{"formula": "manganese selenophosphate (MnPSe₃)", "sg": "R-3", "xc": "r2SCAN0", "volume [Å³ per atom]": 25.0}
{"formula": "delta-aluminium oxide hydroxide", "sg": "Pmn2₁", "xc": "BEEF-vdW", "isotropic shear modulus [GPa]": 117, "isotropic Young's modulus [GPa]": 271, "isotropic Poisson's ratio": 0.158, "elastic constant C11 [GPa]": 395, "elastic constant C12 [GPa]": 65.0, "elastic constant C13 [GPa]": 103, "experiment": "shear modulus = 145.2 GPa (single crystal, Brillouin scattering)"}
{"formula": "orthorhombic calcium dichloride", "sg": "Pnnm", "xc": "HSE06+D3", "theoretical band gap [eV]": 7.04, "experiment": "band gap = 10.5 eV (single crystal, XPS and quantum yield)"}
{"formula": "spinel cobaltosic oxide", "xc": "PBE0", "volume [Å³ per atom]": 9.3, "experiment": "volume = 9.43 Å³/atom (301 K, diffraction)"}
{"formula": "double hexagonal close-packed lanthanum metal", "xc": "HSEsol", "spin moment of La [μB]": 0.00}
{"formula": "zinc-blende indium monoarsenide", "sg": "F-43m", "xc": "PET-MAD, harmonic, on a structure that the potential relaxed and DFT didn't", "remark": "without LO-TO splitting", "highest zone-center phonon frequency [cm⁻¹]": 207, "experiment": "highest zone-centre phonon = 221.8 cm⁻¹ (polycrystal, 295 K, micro-Raman)"}
{"formula": "antifluorite dimagnesium silicide", "xc": "GGA-PBE", "theoretical least direct gap [eV]": 1.84, "experiment": "smallest direct gap = 2.27 eV (antifluorite, E0 transition at k = 0, tentative assignment, electroreflectance)"}
{"formula": "bismuth oxyselenide (Bi₂O₂Se)", "sg": "I4/mmm", "xc": "HSE06", "theoretical least direct gap [eV]": 2.19}
{"formula": "ZrGeO4", "sg": "I41/a", "xc": "revTPSS", "elastic constant C33 [GPa]": 322, "elastic constant C44 [GPa]": 71.5, "elastic constant C66 [GPa]": 86.6}
{"formula": "marcasite-type ruthenium diantimonide", "sg": "Pnnm", "xc": "GGA-PBE", "lattice constant a [Å]": 6.026, "lattice constant b [Å]": 6.749, "lattice constant c [Å]": 3.226, "experiment": "a = 5.951, b = 6.674, c = 3.179 Å (diffraction, on the paper's own axes)"}
{"formula": "ilmenite sodium metabismuthate", "xc": "SCAN", "lattice constant a [Å]": 5.580, "lattice constant c [Å]": 15.776, "experiment": "a = 5.567, c = 15.989 Å (neutron powder diffraction)"}
{"formula": "MgCu2-type Al₂Gd", "xc": "r2SCAN+D4", "lattice constant a [Å]": 7.862, "experiment": "a = 7.9 Å (powder)"}